SevenNet-l3i5 (machine-learned potential) predicts that tetragonal F2Sn has a cell volume per atom of 19.1 Å³ per atom. When F2Sn (P212121) is measured, the volume is 18.11 Å³/atom (diffraction).
DFT-PBEsol predicts that monoclinic C5Nb3W3 [Cm, #8] (+0.8% biaxial strain in the (001) plane) has a DOS within ~0.4 eV of E_F of 0.406 states/eV per atom.
PET-OMat-S+D3(BJ) (machine-learned potential) predicts that orthorhombic ordered W0.75Mo0.25Se2 [Pmm2, #25] (+3% uniaxial strain along [010]) has an E_strain of 2.704 meV per atom and an applied uniaxial stress (σ > 0 for tension) of 1.351 GPa.
SevenNet-0 (machine-learned potential) gives monoclinic Cu7Zn [P2/m, #10] (+1.6% biaxial strain in the (001) plane) an E_strain of 3.504 meV per atom and an average in-plane stress (tensile positive) of 2.757 GPa.
DFT (LDA) predicts that YSc2In2N5 [Cmcm] has a calculated E_gap of 0.50 eV.
r2SCAN+rVV10 predicts that trigonal CoNi7Si4 [P-3m1, #164] has a DOS within ~0.4 eV of E_F of 0.557 states/eV per atom.
DFT-r2SCAN predicts that orthorhombic Al2As2Ga2PSb [Aem2, #39] (-3% biaxial strain in the (010) plane) (remark: doubtful) has an average electron effective mass of 0.16 mₑ.
DFT-PBEsol gives tetragonal HoOs2Sn2 [I4/mmm, #139] (at 1 GPa) a net magnetization of 0.72 Bohr magnetons per atom.
DFT (LDA) predicts that tetragonal CuNiTiZn [P4mm, #99] has a calculated E_gap of 0.00 eV.
DFT-r2SCAN predicts that tetragonal Ge3PtSe3Te [P4/mmm, #123] (-1% uniaxial strain along [110]) (remark: doubtful) has a DOS within ~0.2 eV of E_F of 0.221 states/eV per atom.
DFT-PBEsol predicts that C15 Zn2Zr [Fd-3m, #227] (-1% uniaxial strain along [001]) (remark: doubtful) has a mean lateral strain ε_lat of 0.289 %.
HSE06@PBE predicts that monoclinic BMgNaO3 [C2/c, #15] (+0.5% uniaxial strain along [100]) has a calculated smallest valence-to-conduction band gap at the same k-point of 5.337 eV.